r2SCAN run on tetragonal NbRh (P4/mmm, No. 123) finished: net moment = 0.00 μB per atom
LAK run on Li4Sr3P4 (Immm) finished: density = 3.10 g/cm³, energy above competing phases = -3 meV/atom
r2SCAN run on A15 Mo₃Ir, (210) slab finished: work function = 4.47 eV
r2SCAN+rVV10 run on tetragonal CaSn₄Te₅ (I4/mmm, No. 139) finished: bulk modulus = 45 GPa
r2SCAN run on orthorhombic Ba₄Y₂Fe₂O₁₁ (Pmc2₁, No. 26) finished: energy of formation = -2.82 eV per atom
r2SCAN run on orthorhombic Y₃Fe (Pnma, No. 62), treated as non-magnetic finished: energy of formation = 0.21 eV per atom
r2SCAN run on cubic BaZrO₃ (Pm-3m, No. 221) finished: energy of formation = -3.60 eV per atom [experimental value: formation enthalpy = -1780 kJ/mol (298 K, Barin's thermochemical tables)]
r2SCAN run on NaBH4 (Pnma) finished: shear modulus = 13 GPa, Young's modulus = 33 GPa